Computed values

formula  symmetry  case  method  remark  result  measured
B1 In2 N5 Sc2  No. 160  -  DFT (r2SCAN)  -  hole eff. mass (directional harmonic avg.) 0.718 mₑ  -
Cu6 Lu1 Se8  No. 225  -  BLYP  -  theoretical E_gap 0.00 eV  -
Cd1 Pb3 S2 Se2  No. 160  -2.25% biaxial strain in the (11-20) plane  DFT (r2SCAN)  -  atomic volume 25.8 Å³/atom  -
Ta3VO8  I-42m  -  SevenNet-l3i5 (machine-learned potential)  -  lowest zone-centre optic mode frequency (negative when imaginary) -126.4 cm⁻¹  -
Ca1 La4 O8 Sr1  No. 38  -  M06-SX  -  theoretical E_gap 4.43 eV  -
Ag1 Ga1 O4 Zn2  No. 40  -  r²SCAN+rVV10  doubtful: it includes the strain energy of another functional's geometry  E_form -1.46 eV atom⁻¹  -
A15 V3Sn  -  -  PBEsol+DMFT  -  largest lasting magnetic moment of any d shell in the paramagnetic regime 0.411 Bohr magnetons; largest instantaneous d-shell magnetic moment 1.960 Bohr magnetons; quasiparticle mass enhancement factor m*/mb 1.438  -
Au3 La1 Li2  No. 123  -  DFT (r2SCAN)  doubtful: the cell isn't fully relaxed  atomic volume 19.1 Å³/atom  -
Cr1 Ga1  No. 4  on the lattice of CrSn  PBEsol+DMFT  -  largest lasting magnetic moment of any d shell in the paramagnetic regime 4.435 Bohr magnetons; largest instantaneous d-shell magnetic moment 4.510 Bohr magnetons  -
Hg1 Pb1 Se6 Te4 Zn8  No. 5  -  hybrid DFT (HSE06)  -  E_form -0.63 eV atom⁻¹  -
H7 N1 S1 Si2  No. 9  -  DD-r²SCANH  -  theoretical smallest valence-to-conduction band gap at the same k-point 5.212 eV  -
Ag1 Ca1 S2  No. 123  -  DFT (r2SCAN)  -  density of states within about 0.2 eV of the Fermi energy 0.342 states/eV per atom; average band velocity magnitude at EF 6.377 10⁵ m/s  -
Al5 Co6 Ti1  No. 65  -  DFT (PBEsol)  without LO-TO splitting  top zone-centre optical mode 403 cm⁻¹  -
ordered SnSe0.25S0.75  No. 2  -  r²SCAN+rVV10  -  crystallographic density Dx 5.409 g/cm3; average nearest-neighbor distance 2.650 Å; cell length a 7.258 Å; lattice parameter b 7.259 Å; lattice constant c 8.616 Å  -
Au1 In1 S1  No. 166  -  DFT (PBEsol)  -  theoretical E_gap 0.00 eV  -
R-Nb2O5  C2/m  -1.2% uniaxial strain along [001]  PET-OMat-S+D3(BJ) (machine-learned potential)  -  atomic volume 14.4 Å³/atom  unstrained Nb2O5 (C2/m): volume = 14.64 Å³/atom (diffraction)
ordered Mg0.5Zn0.5O  No. 12  -3% biaxial strain in the (001) plane  DFT (r2SCAN)  -  electron band mass 0.31 mₑ  -
BaCu3Si  P4/nmm  -  hybrid DFT (HSE06)  -  theoretical E_gap 0.00 eV  -
HfSn3SSe7  P3m1  -  DFT (LDA)  -  hole eff. mass (directional harmonic avg.) 0.243 mₑ  -
Fe1 Mn1 Zn4  No. 71  -  hybrid DFT (HSE06)  -  theoretical E_gap 0.00 eV  -
Ag1 Sc1 Se4 Si1  No. 82  -  PBE0  -  theoretical smallest valence-to-conduction band gap at the same k-point 3.424 eV  -
Co5PdPt2  R3m  -  DFT (r2SCAN)  -  density of states within about 0.2 eV of the Fermi energy 0.838 states/eV per atom; spin polarization around the Fermi energy -54.53 %; maximum atom-resolved spin moment 2.087 Bohr magnetons  -
MnRuCo3Ni3  Amm2  -  PET-OMat-S (machine-learned potential)  -  atomic volume 11.5 Å³/atom  -
MnNiGe  P63/mmc  spins 90° spiral  DFT (PBEsol)  doubtful  ΔE vs. the calculation with initially parallel spins 32.43 meV per Mn atom  -